rhombohedral La2O3 in No. 167 was studied in DFT-PBEsol, where its volume per atom equals 17.1 A^3/atom. Experimentally, La2O3 (Ia-3) has a volume of 18.62 Å³/atom (diffraction).